Calculated properties

tetragonal W5Ga [P4/nmm, tetragonal], spin-restricted; r2SCAN; volume 15.7 Å³ per atom
cubic tribarium tungstate (Ba3WO6) [Fm-3m, cubic]; r2SCAN; volume 17.3 Å³ per atom
orthorhombic germanium disulfide (GeS2) [Ibam, orthorhombic], spin-restricted; r2SCAN+rVV10; volume 25.7 Å³ per atom [lab value: GeS2 (I-42d): volume = 22.88 Å³/atom (diffraction)]
monoclinic FeScSb2O6 [P2_1/c, monoclinic]; r2SCAN+U+rVV10; volume 13.6 Å³ per atom
cubic germanium monosulfide (GeS) [P2_13, cubic]; r2SCAN; volume 23.2 Å³ per atom [lab value: GeS (Pnma): volume = 20.48 Å³/atom (diffraction)]
monoclinic BaRh2Ge2As4 [P2_1, monoclinic]; r2SCAN; volume 21.9 Å³ per atom
stannite Cu2ZnSiTe4 [I-42m]; r2SCAN+rVV10; volume 26.2 Å³ per atom
orthorhombic Hf2GeN4 [Cmmm, orthorhombic]; r2SCAN; volume 12.2 Å³ per atom
Cu3PdSbSe5 [P212121]; HSE06+D3; volume 19.9 Å³ per atom
monoclinic Ru3Te5 [C2/c, monoclinic]; r2SCAN+rVV10; volume 22.5 Å³ per atom
trigonal NiSi3 [P-3m1, trigonal]; r2SCAN; volume 14.9 Å³ per atom
rhombohedral Ta5AuC4 [R-3m, rhombohedral]; r2SCAN; volume 12.6 Å³ per atom
orthorhombic Mo3CrC3 [Pca2_1, orthorhombic]; r2SCAN; volume 10.7 Å³ per atom
monoclinic Ni2WO5 [P2_1/c, monoclinic]; r2SCAN+U; volume 10.5 Å³ per atom
CuFeHf2O6 [P21/c]; r2SCAN+U; volume 12.6 Å³ per atom
monoclinic BaCu4O5 [C2/m, monoclinic]; r2SCAN; volume 12.9 Å³ per atom